Simulation summary

Within r2SCAN+D3(BJ), gray arsenic (space group No. 166) (-1% uniaxial strain along [1-100]) is found to have a volume of 21.7 Å³/atom. In experiments on unstrained As (R-3m), the volume is 21.53 Å³/atom (diffraction).